- B20 manganese monosilicide (space group P213, cubic): r2SCANh spin moment of Mn 2.60 μB [lab value: ordered moment = 0.4 μB (B20, for Mn, approximate, helical ordered state)]
- Mn4Nb2O9 (space group P-3c1, trigonal): r2SCAN+D4 spin moment of Mn 4.09 μB [lab value: ordered moment = 5 μB (for Mn, approximate, neutron diffraction)]
- CuMnO2 (space group C2/m, monoclinic): B3LYP spin moment of Mn 3.30 μB [lab value: ordered moment = 3.03 μB (for Mn, roughly, at 4 K, by neutron diffraction, on a powder)]
- MnV2O4 (space group Fd-3m, cubic): revPBE+D3 (remark: D3 may have made this false) spin moment of Mn 3.66 μB, spin moment of V 1.37 μB [lab value: ordered moment = 4.2 μB (for Mn, roughly, at 5 K, by neutron diffraction, on a powder), ordered moment = 1.3 μB (for V, roughly, at 5 K, by neutron diffraction, on a powder)]